DFT results

Ge5Si5C2 [Cm, No. 8] was studied in BLYP, where its calculated bandgap equals 0.00 eV.
pentacene [P-1, No. 2] (pressure: 2 GPa) was studied in HISS, where its calculated bandgap equals 1.00 eV. Experiment gives C22H14 (P-1) at ambient pressure an optical gap of 1.78 eV (10 K, reflectance and transmission).
Within DFT-LDA, C2H8ClNOGe [P-1] (at 4.5 GPa) is found to have a calculated bandgap of 3.71 eV.
Ba4HgPb2 intermetallic [R-3m, No. 166] (lattice fixed to that of Sr4HgPb2) was studied in r²SCAN, where its calculated bandgap equals 0.23 eV.
Within B3LYP, CaC2N2S2 [C2/c, No. 15] is found to have a calculated bandgap of 4.97 eV.
the aluminum gold oxide AlAu3O6 [P-1, No. 2] was studied in DFT-LDA, where its calculated bandgap equals 0.73 eV.
Within LAK, CoNi2In3 intermetallic [P4/mmm, No. 123] is found to have a calculated bandgap of 0.00 eV.
Within GGA-PBEsol, NbGa12 intermetallic [Im-3, No. 204] is found to have a calculated bandgap of 0.00 eV.
CsRbHg4As2 [Pmm2] was studied in HSE, where its calculated bandgap equals 0.00 eV.
Within r²SCAN, Nb4Ti4Ru4Al3Ga [P-43m, No. 215] is found to have a calculated bandgap of 0.00 eV.
Within r²SCAN, Ti2Rh2Co2ZnAl [Pmmm, No. 47] is found to have a calculated bandgap of 0.00 eV.
manganese molybdate [P4/nbm, No. 125] (lattice fixed to that of CaMoO4) was studied in HSE, where its calculated bandgap equals 3.30 eV.
Within rSCAN, the gold gallium telluride AuGaTe2 [I-42d, No. 122] is found to have a calculated bandgap of 0.00 eV.
1T''-vanadium ditelluride (under +1.8% shear between [100] and [010]) was studied in rev-vdW-DF2, where its calculated bandgap equals 0.00 eV.
the indium gallium aluminum phosphide In2GaAlP4 [R3m, No. 160] (biaxially strained by -0.8% in the (0001) plane) was studied in PBE0, where its calculated bandgap equals 2.44 eV. In the lab, unstrained Al0.25Ga0.25In0.5P (alloy, F-43m) shows a band gap of 2.25 eV (disordered alloy, at direct-indirect crossover composition).
Within HSE, Ga2SeS [P2/m, No. 10] (under uniaxial strain of +1% in the [010] direction) is found to have a calculated bandgap of 2.12 eV.
Ba2InSbP [P2_1/m, No. 11] (pressure: 0.5 GPa) was studied in HSE, where its calculated bandgap equals 0.00 eV.
Within HISS+SOC, C6H14N2Te10 [P-1, No. 2] (under uniaxial strain of -1.6% in the [100] direction) is found to have a calculated bandgap of 1.39 eV.
Na2Cu2CrTe4 [C2/m] was studied in HSE, where its calculated bandgap equals 0.00 eV.
LaBiIn2O6 [Pmn21] was studied in DD-PBE0, where its calculated bandgap equals 4.18 eV.
Within MVS, Ni3AuSn2 intermetallic [P6_3/mmc, No. 194] (biaxially strained by +1.5% in the (0001) plane) is found to have a calculated bandgap of 0.00 eV.
Ga6AlN3As4 [Imm2, No. 44] (under +2.25% shear between [010] and [001]) was studied in r²SCAN (remark: doubtful: the gap is so narrow that the bands may be crossed or inverted), where its calculated bandgap equals 0.03 eV.
the magnesium mercury oxide MgHg7O8 [Cm, No. 8] was studied in DFT-LDA, where its calculated bandgap equals 0.18 eV.
Within HSE, Ag2SiSeTe2 [Cmc21] (+1.6% biaxial strain in the (100) plane, other dimensions held) is found to have a calculated bandgap of 0.94 eV.
Within evGW@r2SCAN, rorisite (CaFCl) (biaxially strained by -1.2% in the (001) plane) is found to have a calculated bandgap of 10.22 eV.
KCN5O2 [Cc] (-1.5% biaxial strain in the (001) plane, other dimensions held) was studied in HSE, where its calculated bandgap equals 4.34 eV.
lead metastannate [R-3, No. 148] was studied in DFT-LDA, where its calculated bandgap equals 3.06 eV. In experiments on PbSnO3 (Fd-3m), the band gap is 2.8 eV (powder, UV-vis diffuse reflectance).
Within HSE06+D3(BJ), TaPt2Se3Te3 [Cm, No. 8] (pressure: 4 GPa) is found to have a calculated bandgap of 0.00 eV.
Within optB86b-vdW, the yttrium iron iridium silicide YFeIrSi2 [I-4m2, No. 119] ((001) biaxial strain, ε_∥ = +2%, ε_⊥ = 0) is found to have a calculated bandgap of 0.00 eV.
Within SCAN0, CIn4Cl6O [R3m, No. 160] is found to have a calculated bandgap of 3.69 eV.
Ba3MnSb2O6 [P-3m1, No. 164] (pressure: 9 GPa) was studied in LDA+U, where its calculated bandgap equals 0.00 eV.
Within r2SCAN+rVV10, PoPBr [P3m1, No. 156] is found to have a calculated bandgap of 0.46 eV.